First-principles data

We ran DFT-r2SCAN on NiSi [Pnma] (on the lattice of TiSi) and found that its mean density of states in a window of roughly ±0.4 eV centred on EF is 0.541 states/eV per atom.
When HfSe2 (P-3m1) at ambient pressure is measured, the density is 7.46 g/cm³. When HfSe2 (octahedral coordination, P-3m1) at ambient pressure is measured, a = 3.748, c = 6.159 Å. When hafnium(IV) selenide (HfSe₂) [P3̄m1] (pressure: 2 GPa) is calculated with PBE+D3(BJ), the a-axis length is 3.677 Å, the lattice parameter c is 5.911 Å, the theoretical density is 8.073 g/cc, the avg. NN distance rNN is 2.655 Å and the average distance from the Hf site to its 6 nearest neighbors is 2.655 Å.
We ran DFT-PBE on NdNi4B [P6/mmm] and found that its formation energy from the elements is -0.42 eV per atom.
When Pd₈In₃Sn [P6̄m2] (pressure: 12 GPa) is calculated with DFT-PBE, the mean density of states in a window of roughly ±0.4 eV centred on EF is 0.367 states/eV per atom.
We ran DFT-PBE on SrZnF4 [P4/mmm] and found that its calculated Eg (direct) is 3.992 eV.
We ran DFT-r2SCAN on CdZnSn2O6 [R3] and found that its direction-averaged hole mass mh (harmonic mean) is 2.576 mₑ.
We ran DFT-PBEsol on Pd₃Ta [I4/mmm] (lattice fixed to that of Pd₃Cu) and found that its avg. NN distance rNN is 2.680 Å and its average distance from the Ta site to its 12 nearest neighbors is 2.695 Å.
We ran DFT-PBEsol on Sn₂Si₂CGe₃ [R3m] ((0001) plane strained biaxially by -3%) and found that its strain perpendicular to the (0001) plane is 1.423 %.
We ran TPSS on beta-NaS [P63/mmc] (+1% biaxial strain in the (0001) plane, other dimensions held) and found that its calculated Eg (direct) is 1.551 eV.
As measured, CdS (F-43m) at ambient pressure has a volume of 24.81 Å³/atom (diffraction). When cubic cadmium monosulfide [F4̄3m] (pressure: 2 GPa) is calculated with Stillinger-Weber (force field), the atomic volume is 24.1 A^3/atom.
We ran DFT-PBEsol on KCuVN₂ [P4̄m2] ((001) plane strained biaxially by -1.5%) (remark: doubtful) and found that its magnetic moment per atom is 0.13 μB per atom.
When Ga₃Al₂Sb₃Bi₂ [R3m] (+2% (0001) biaxial strain, out-of-plane dimension fixed) is calculated with DFT-PBEsol, the E_strain is 8.022 meV atom⁻¹ and the average in-plane stress (tensile positive) is 2.123 GPa.
When K2TaNbS6 [P4/mmm] is calculated with SevenNet-l3i5 (machine-learned potential), the lowest optical phonon frequency at Γ (imaginary shown as negative) is -94.22 cm⁻¹.
When Pt₂IrNiSi₄ [Pm] is calculated with AM05, the calculated Eg is 0.00 eV.
When FePtPdNi [Pmmm] is calculated with PET-OMat-S (machine-learned potential), the lowest optical phonon frequency at Γ (imaginary shown as negative) is 114.1 cm⁻¹.
When ordered CuIn₀.₅Al₀.₅O₂ [C2/m] ((001) plane strained biaxially by +0.5%) is calculated with AM05 (remark: doubtful), the direction-averaged hole mass mh (harmonic mean) is 2.946 mₑ.
We ran DFT-PBE on ZrMoN₂ [R3̄m] (sheared by +2.25% between the [0001] and [112̄0] axes) and found that its mean density of states in a window of roughly ±0.2 eV centred on EF is 0.551 states/eV per atom, its E_strain is 3.369 meV atom⁻¹ and its shear stress σs is 4.284 GPa.
We ran PW91 on GeHf₅N₈ [I4̄] and found that its formation energy from the elements is -1.44 eV per atom.
When GeHf₂O₆ [C222] ((100) plane strained biaxially by +2%) is calculated with DFT-HSE06, the calculated Eg is 5.82 eV.
We ran MACE-MPA-0 (machine-learned potential) on MoCoGe [P6̄2m] and found that its G_Hill is 70.66 GPa, its Hill-averaged Young's modulus is 191.2 GPa, its c11 is 288.8 GPa, its c12 is 170.1 GPa, its c13 is 188.2 GPa and its c33 is 282.4 GPa.
When ordered Mg₀.₅Zn₀.₅O [P4̄m2] is calculated with DFT-PBEsol, the atomic volume is 11.8 A^3/atom.
We ran DFT-PBEsol on Pb₃Si₅ [Pmm2] ((001) plane strained biaxially by +2%) (remark: doubtful) and found that its E_strain is 3.784 meV atom⁻¹.
We ran PET-OMat-S (machine-learned potential) on cubic Pt₃Al and found that its atomic volume is 15.0 A^3/atom.
When Y2CoGa8 [P4/mmm] (+1.6% biaxial strain in the (110) plane) is calculated with MACE-MPA-0 (machine-learned potential), the E_strain is 4.346 meV atom⁻¹ and the average in-plane stress (tensile positive) is 2.315 GPa.
When GaTaCGe [P3m1] is calculated with DFT-PBEsol, the atomic volume is 15.8 A^3/atom.
We ran DFT-PBEsol on HfMoN₂ [P6̄m2] (pressure: 6 GPa) and found that its atomic volume is 10.5 A^3/atom.
When BaSnZr2O6 [Pmm2] is calculated with DFT-r2SCAN (remark: doubtful), the direction-averaged hole mass mh (harmonic mean) is 2.086 mₑ.
When TaWMo₄P₆ [Pmm2] ((010) plane strained biaxially by +0.8%) is calculated with PET-MAD-S 1.6 (machine-learned potential), the E_strain is 1.975 meV atom⁻¹ and the average in-plane stress (tensile positive) is 2.629 GPa.
We ran PET-MAD-S 1.6+D3(BJ) (machine-learned potential) on HfPtS₄ [C2/m] and found that its G_Hill is 25.01 GPa, its Hill-averaged Young's modulus is 62.09 GPa and its Poisson's ratio (Voigt–Reuss–Hill average) is 0.241.
We ran DFT-r2SCAN on MgCdTe2 [P3m1] (+1.5% biaxial strain in the (0001) plane) and found that its me* is 0.15 mₑ.
We ran DFT-PBE on gamma-MgH2 [Pbcn] (-1% biaxial strain in the (001) plane) and found that its direction-averaged hole mass mh (harmonic mean) is 1.283 mₑ, its E_strain is 0.747 meV atom⁻¹ and its average in-plane stress (tensile positive) is -1.046 GPa.
We ran PBE0@PBE on a 2D sheet of AuHO₂ (+0.75% uniaxial strain along the shortest lattice vector) (remark: doubtful) and found that its VBM depth below vacuum is 8.00 eV.